Simulation summary

According to DFT-PBEsol, HgCd5Se5Te (space group Cm) has a crystal density of 6.069 g/cm³, a mean NN distance of 2.651 Å, a cell parameter a of 14.46 Å, a b-axis lattice constant of 4.368 Å, a c of 12.30 Å and a conventional unit-cell parameter β of 115.2 deg.

At the DFT-PBEsol level, Br6OsRb2 (space group Fm-3m) shows a crystal density of 5.060 g/cm³, a mean NN distance of 2.739 Å, a cell parameter a of 10.33 Å and an average distance from the Rb site to its 12 nearest neighbors of 3.655 Å. As measured, it has a = 10.427 Å (single crystal, 250 K, single-crystal X-ray diffraction).

At the DFT-PBE level, AuO6SbZr2 (space group P4/mmm) shows a crystal density of 7.125 g/cm³, a mean NN distance of 2.215 Å, a cell parameter a of 4.071 Å, a c of 8.399 Å and an average distance from the Au site to its 20 nearest neighbors of 3.282 Å.

At the DFT-PBE level, Ga6TaW (space group C2/m) shows a crystal density of 10.23 g/cm³, a mean NN distance of 2.704 Å, a cell parameter a of 9.432 Å, a b-axis lattice constant of 3.887 Å, a c of 7.572 Å and a conventional unit-cell parameter β of 113.7 deg.

According to DFT-PBEsol, CLi6S (space group P-6m2) ((0001) biaxial strain, ε = +1.5%) has a crystal density of 1.413 g/cm³ and a lattice strain Δd/d0 of the (0001) planes of -0.158 %.

At the DFT-r2SCAN level, β-quartz silicon dioxide shows a crystal density of 2.433 g/cm³, a mean NN distance of 1.609 Å, a c of 5.544 Å and a minimum distance from Si to any other atom of 1.609 Å. When it is measured, the density is 2.52 g/cm³ (high-temperature quartz, high-temperature form) and a = 5.02, c = 5.48 Å (high-quartz, high-temperature form).

At the DFT-PBE level, PbSnO3 (space group R3c) shows a crystal density of 8.740 g/cm³, a cell parameter a of 5.860 Å, a c of 14.33 Å and an average distance from the Sn site to its 6 nearest neighbors of 2.105 Å. As measured, PbSnO3 (phase not stated) has a density of 8.1 g/cm³.

At the DFT-PBEsol level, α-Zr (space group P63/mmc) shows a crystal density of 6.741 g/cm³, a mean NN distance of 3.146 Å, a cell parameter a of 3.189 Å, a c of 5.102 Å and an average distance from the Zr site to its 12 nearest neighbors of 3.168 Å. Experimentally, it has a density of 6.49 g/cm³ (hcp, 298 K) and a = 3.231, c = 5.148 Å.

At the DFT-PBEsol level, As2In5P2Sb (space group Imm2) shows a crystal density of 5.340 g/cm³, a mean NN distance of 2.619 Å, a cell parameter a of 4.312 Å, a b-axis lattice constant of 4.312 Å, a c of 30.36 Å and an average distance from the In site to its 4 nearest neighbors of 2.638 Å.

At the DFT-PBEsol level, HfNi6V (space group P-6m2) shows a crystal density of 10.41 g/cm³, a mean NN distance of 2.481 Å, a cell parameter a of 5.067 Å, a c of 4.173 Å and an average distance from the V site to its 12 nearest neighbors of 2.542 Å.

According to DFT-PBEsol, L12 CdPt3 (remark: doubtful) has a crystal density of 18.41 g/cm³.

At the DFT-PBEsol level, Nb2O8VW (space group Pm) shows a crystal density of 6.876 g/cm³, a mean NN distance of 1.969 Å, a cell parameter a of 4.817 Å, a b-axis lattice constant of 2.854 Å, a c of 9.637 Å and a conventional unit-cell parameter β of 90.72 deg.

According to DFT-PBEsol, ordered AlSb0.8As0.2 (space group R3m) has a crystal density of 4.129 g/cm³, a mean NN distance of 2.605 Å, a cell parameter a of 4.295 Å, a c of 52.63 Å and an average distance from the Al site to its 4 nearest neighbors of 2.632 Å.

According to DFT-r2SCAN, Co2Th (space group P6/mmm) has a crystal density of 11.02 g/cm³, a mean NN distance of 2.524 Å, a cell parameter a of 3.960 Å, a c of 3.883 Å and an average distance from the Co site to its 3 nearest neighbors of 2.286 Å.

According to PBE+D3(BJ), beryllium silicon nitride (BeSiN2) (space group P-6m2) has a crystal density of 2.885 g/cm³, a mean NN distance of 1.681 Å, a cell parameter a of 2.912 Å, a c of 5.105 Å and an average distance from the Si site to its 3 nearest neighbors of 1.681 Å. Measurements on BeSiN2 (wurtzite, P63mc) find a density of 3.24 g/cm³ (calculated from lattice parameters, X-ray).

According to DFT-PBE, AgCl2Cu (space group P4/mmm) has a crystal density of 5.088 g/cm³, a mean NN distance of 2.702 Å, a cell parameter a of 3.826 Å, a c of 5.403 Å and an average distance from the Cu site to its 6 nearest neighbors of 2.704 Å.

At the DFT (LDA) level, NaAu2Ag2P4 (space group P-3m1) shows a crystal density of 7.014 g/cm³, a mean NN distance of 2.382 Å, a cell parameter a of 4.064 Å, a c of 12.52 Å and an average distance from the Ag site to its 4 nearest neighbors of 2.462 Å.

At the DFT-PBE level, La4P2Te3 (space group P-6m2) shows a crystal density of 5.167 g/cm³, a mean NN distance of 3.121 Å, a cell parameter a of 9.430 Å, a c of 4.174 Å and an average distance from the Te site to its 4 nearest neighbors of 3.054 Å.

According to DFT-PBEsol, ScYAl2O6 (space group P4/mmm) has a crystal density of 4.838 g/cm³, a mean NN distance of 1.970 Å, a cell parameter a of 3.653 Å, a c of 7.302 Å and an average distance from the Sc site to its 12 nearest neighbors of 2.569 Å.

According to DFT-PBEsol, ordered In0.375Ga0.625P (space group Pm) has a crystal density of 4.449 g/cm³, a mean NN distance of 2.387 Å, a cell parameter a of 6.500 Å, a b-axis lattice constant of 7.891 Å, a c of 6.846 Å and a conventional unit-cell parameter β of 90.01 deg.

According to rev-vdW-DF2, 1T-WS2 (space group P-3m1) has a crystal density of 7.699 g/cm³, a mean NN distance of 2.430 Å, a cell parameter a of 3.198 Å, a c of 6.038 Å and a minimum distance from W to any other atom of 2.430 Å. In the lab, WS2 (tungstenite, hexagonal, P63/mmc) shows a density of 7.5 g/cm³ (283 K).

At the DFT-r2SCAN level, NbO5W (space group I4mm) shows a crystal density of 4.623 g/cm³, a mean NN distance of 1.868 Å, a cell parameter a of 5.237 Å, a c of 9.344 Å and an average distance from the Nb site to its 5 nearest neighbors of 1.936 Å.

At the DFT-PBEsol level, CGe6Si5 (space group P3m1) shows a crystal density of 4.117 g/cm³, a mean NN distance of 2.296 Å, a cell parameter a of 3.801 Å, a c of 18.96 Å and a mean first-shell distance at the Ge site of 2.368 Å.

At the DFT-PBEsol level, C4Ge2Si5Ta (space group P3m1) shows a crystal density of 5.317 g/cm³, a mean NN distance of 1.982 Å, a cell parameter a of 3.195 Å, a c of 18.18 Å and an average distance from the Ta site to its 3 nearest neighbors of 2.079 Å.

According to DFT-r2SCAN, AlAs4Ga3InN (space group Cm) has a crystal density of 5.324 g/cm³, a mean NN distance of 2.285 Å, a cell parameter a of 20.50 Å, a b-axis lattice constant of 3.857 Å, a c of 5.426 Å and a conventional unit-cell parameter β of 104.9 deg.

At the DFT-PBE level, Li4AlGa3O8 (space group P-3m1) shows a crystal density of 3.733 g/cm³, a mean NN distance of 1.831 Å, a cell parameter a of 2.998 Å, a c of 22.40 Å and an average distance from the Li site to its 2 nearest neighbors of 1.770 Å.

At the DFT (LDA) level, BaCaO6Ti2 (space group P4/mmm) shows a crystal density of 5.253 g/cm³, a mean NN distance of 2.080 Å, a cell parameter a of 3.882 Å, a c of 7.743 Å and an average distance from the Ba site to its 12 nearest neighbors of 2.794 Å.

According to DFT-PBEsol, ordered AlAs0.5Sb0.5 (space group F-43m) ((001) biaxial strain, ε = -1%) has a crystal density of 4.036 g/cm³, a mean NN distance of 2.521 Å, a minimum first-shell distance around Al of 2.486 Å, a longest center-to-vertex distance in the Al coordination polyhedron of 2.631 Å and a lattice strain Δd/d0 of the (001) planes of 0.995 %.

According to DFT-PBEsol, HfO6Pb2Zr (space group P4/mmm) has a crystal density of 9.202 g/cm³, a mean NN distance of 2.232 Å, a cell parameter a of 4.129 Å, a c of 8.259 Å and an average distance from the Pb site to its 12 nearest neighbors of 2.920 Å.

At the DFT-PBE level, ordered Mg0.5Zn0.5Se (space group P-4m2) shows a crystal density of 4.070 g/cm³, a mean NN distance of 2.522 Å, a cell parameter a of 4.143 Å, a c of 5.886 Å and an average distance from the Se site to its 4 nearest neighbors of 2.542 Å.

At the DFT-PBEsol level, K2NbO6V (space group Fm-3m) shows a crystal density of 4.509 g/cm³, a mean NN distance of 2.072 Å, a cell parameter a of 7.767 Å and an average distance from the K site to its 12 nearest neighbors of 2.746 Å.

According to DFT-PBE, PbSn3O8 (space group Cmmm) has a crystal density of 7.306 g/cm³, a mean NN distance of 2.098 Å, a cell parameter a of 6.899 Å, a b-axis lattice constant of 6.924 Å, a c of 6.579 Å and an average distance from the Sn site to its 6 nearest neighbors of 2.097 Å.